[DFT-HSE06] CdO (Fm-3m), -0.8% biaxial strain in the (001) plane: computed lowest direct band-gap energy E_dir = 2.276 eV, strain energy per atom = 1.101 meV atom⁻¹, mean in-plane stress (negative in compression) = -1.720 GPa [measured: unstrained CdO (Fm-3m): smallest direct gap 2.2 eV]
[DFT-r2SCAN] thortveitite-type indium germanate (C2/m), applied [100]–[010] shear of +2.4%: computed lowest direct band-gap energy E_dir = 2.741 eV [measured: unstrained In2Ge2O7 (C2/m): band gap 4.43 eV]
[optPBE-vdW] monoclinic Ag₄Ba₃Se₆Sr (Cm), biaxially strained by -1% in the (100) plane: computed lowest direct band-gap energy E_dir = 1.073 eV
[DFT-HSE06] tetragonal β-bismuth(III) oxide: computed lowest direct band-gap energy E_dir = 2.680 eV [measured: band gap 2.58 eV (β, tetragonal)]
[DFT-HSE06] NaLiCuPS4 (I-4), +0.8% biaxial strain in the (001) plane: computed lowest direct band-gap energy E_dir = 3.278 eV
[DFT (LDA)] PbCdSe2 (Pmc21): computed lowest direct band-gap energy E_dir = 1.573 eV
[HSE06+D3(BJ)] trigonal S₃SiTl (P-31m): computed lowest direct band-gap energy E_dir = 1.792 eV
[DFT-HSE06] Sr2InNbO6 (Fm-3m): computed lowest direct band-gap energy E_dir = 5.263 eV
[M06-SX] LiYAuTl (F-43m) (remark: doubtful: the gap is so narrow that the bands may be crossed or inverted): computed lowest direct band-gap energy E_dir = 1.240 eV
[RS-DDH] tetragonal HfO₈SiZr₂ (P-42m): computed lowest direct band-gap energy E_dir = 6.022 eV
[DFT-PBEsol] cubic F₃Si (Fm-3m): computed lowest direct band-gap energy E_dir = 4.410 eV
[DFT-HSE06] monoclinic AgCuGeS₂Te (Cm), biaxially strained by +3% in the (010) plane: computed lowest direct band-gap energy E_dir = 1.101 eV
[optB88-vdW] tetragonal AgAsSc₂Se₂ (I-4m2): computed lowest direct band-gap energy E_dir = 1.545 eV
[mBEEF] Ag2AuTlTiSe4 (P-42m), on the lattice of Ag2AuTlTiS4: computed lowest direct band-gap energy E_dir = 1.856 eV
[r2SCANh] tetragonal silicon ditelluride (SiTe₂) (I-42d): computed lowest direct band-gap energy E_dir = 2.277 eV
[DFT-HSE06] AlScIn2N4 (Cm): computed lowest direct band-gap energy E_dir = 3.009 eV
[LC-ωPBE] tetragonal MgSe₂Zn (P-4m2): computed lowest direct band-gap energy E_dir = 7.514 eV
[DFT (LDA)] SrMg2P2 (P-3m1), +0.8% uniaxial strain along [0001]: computed lowest direct band-gap energy E_dir = 1.981 eV
[GLLB-SC] β-aluminium titanate, uniaxial [001] strain of -2%: computed lowest direct band-gap energy E_dir = 5.271 eV
[DFT-HSE06] orthorhombic Cu₂GaInS₂Se₂ (Fmm2), uniaxial [010] strain of -2.25%: computed lowest direct band-gap energy E_dir = 1.166 eV [measured: Cu2GaInS2Se2 (alloy, I-42d): band gap 1.56 eV (nanostructure, 295 K, optical absorption)]
[evGW0@r2SCAN] orthorhombic cesium iodate (CsIO₃) (Pmn2₁): computed lowest direct band-gap energy E_dir = 4.699 eV, median energy of optical excitations = 10.12 eV [measured: CsIO3 (R3m): band gap 4.2 eV (powder)]
[vdW-DF3-opt1] tetragonal C₃GeSi₄ (I-42m), 5 GPa (remark: doubtful: the gap is so narrow that the bands may be crossed or inverted): computed lowest direct band-gap energy E_dir = 0.095 eV
[evGW0@PBEsol] triclinic Br₄GaHg (P-1), 1.5 GPa: computed lowest direct band-gap energy E_dir = 4.272 eV
[r2SCAN+D3(BJ)] trigonal S₂Se₄Ti₃ (P3m1), same cell size and shape as Zr₃S₂Se₄: computed lowest direct band-gap energy E_dir = 0.288 eV